Simulation summary

According to PBE+U, Ba₂SrCr₃O₉ (P1) has a V/N of 13.3 Å3/atom.
At the PBEsol level, PbFe₂SnO₆ (R3) shows a V/N of 11.8 Å3/atom.
At the PBEsol level, PtNiCuAl (P4mm) shows a V/N of 12.5 Å3/atom.
In the lab, ZnF2 (P42/mnm) shows a volume of 11.56 Å³/atom (293 K, diffraction). At the PBE level, rutile ZnF2 (P42/mnm) shows a V/N of 12.1 Å3/atom.
Measurements on unstrained Na2CO3 (C2/m) find a volume of 11.56 Å³/atom (295 K, diffraction). According to r²SCAN, natrite (sodium carbonate) (+1.5% biaxial strain in the (001) plane) has a V/N of 11.4 Å3/atom.
At the r²SCAN level, La₂SSe₂ (P-6m2) shows a V/N of 34.9 Å3/atom.
Experimentally, IrSi (Pnma) has a volume of 13.99 Å³/atom (diffraction). At the MACE-MPA-0 (machine-learned potential) level, MnP-type IrSi (Pnma) shows a V/N of 14.4 Å3/atom.
At the PBEsol level, GeSb2Te4 (R-3m) (+1% uniaxial strain along [1-100]) shows a V/N of 28.9 Å3/atom.
According to WC, Mg₃Na₂P₂S (P4/mmm) (-2.4% biaxial strain in the (001) plane) has a V/N of 18.1 Å3/atom.
According to PBE, Mg₂Cd₄ZnS₇ (R-3m) (+1% biaxial strain in the (0001) plane) has a V/N of 19.6 Å3/atom.
At the PET-OMAD-S (machine-learned potential) level, Mo₂Si₅C₇ (R3m) (+3% biaxial strain in the (0001) plane) shows a V/N of 11.4 Å3/atom.
According to PBEsol, PtNi₆Al (P4/mmm) has a V/N of 11.3 Å3/atom.
At the PET-OMAD-S (machine-learned potential) level, ZrTi₂VSi₄ (Pmmm) (at 3 GPa) shows a V/N of 14.3 Å3/atom.
At the GFN1-xTB (tight binding) level, ordered W₀.₅Mo₀.₅Se₂ (Pmma) shows a V/N of 19.3 Å3/atom.
At the PBE+D3(BJ) level, Mg₃Bi₂S₂Cl₈ (C2/m) shows a V/N of 24.2 Å3/atom.
In experiments on NbN (Fm-3m), the volume is 10.57 Å³/atom (diffraction). According to PBE, NbN (Fm-3m) has a V/N of 10.7 Å3/atom.
According to MACE-MPA-0 (machine-learned potential), Al3Ta3N8 (Pm) has a V/N of 13.3 Å3/atom.
At the PET-OMAD-S (machine-learned potential) level, NiH (P42/mmc) shows a V/N of 6.8 Å3/atom.
According to PET-OMat-S (machine-learned potential), GaAl₂As₂Sb (P3m1) has a V/N of 25.8 Å3/atom.
At the PBE+D3(BJ) level, BeZnSeTe (P3m1) shows a V/N of 22.1 Å3/atom.
According to r²SCAN, ordered Ta₀.₈Nb₀.₂N (P-6m2) has a V/N of 10.8 Å3/atom.
In experiments on unstrained SiSe2 (Ibam), the volume is 28.28 Å³/atom (diffraction). According to PBEsol, silicon diselenide (C2) (+2% biaxial strain in the (001) plane) has a V/N of 31.6 Å3/atom.
According to CHGNet 0.3.0 (machine-learned potential), Sr₂AlVO₆ (Fm-3m) has a V/N of 11.3 Å3/atom.
Measurements on unstrained Sb2Se3 (Pnma) find a volume of 27.09 Å³/atom (diffraction). According to rev-vdW-DF2, orthorhombic antimony selenide (-1.5% biaxial strain in the (100) plane) has a V/N of 27.0 Å3/atom.
According to optB86b-vdW, Pd₃TeSe₅ (P3m1) has a V/N of 20.6 Å3/atom.
At the PBEsol level, B₂Al₂P₃As (Amm2) shows a V/N of 16.3 Å3/atom.
According to LDA, Janus SnSSe (P3m1) has a V/N of 23.0 Å3/atom.
According to LDA, Mo₃InSe₃ (P6₃/m) (-1.5% uniaxial strain along [11-20]) has a V/N of 20.5 Å3/atom.
In experiments on CdO (Fm-3m), the volume is 12.95 Å³/atom (diffraction). At the LDA level, cadmium oxide (Fm-3m) shows a V/N of 12.6 Å3/atom.
At the r²SCAN level, digallium pentatelluride (I4/m) shows a V/N of 32.6 Å3/atom.
According to LDA, GeBiSbTe₄ (P2) (+2.4% biaxial strain in the (001) plane) has a V/N of 32.4 Å3/atom.
Experiment gives unstrained ZnTe (F-43m) a volume of 28.22 Å³/atom (diffraction). According to bond-order (force field), ZnTe (F-43m) (+2% biaxial strain in the (001) plane) has a V/N of 27.8 Å3/atom.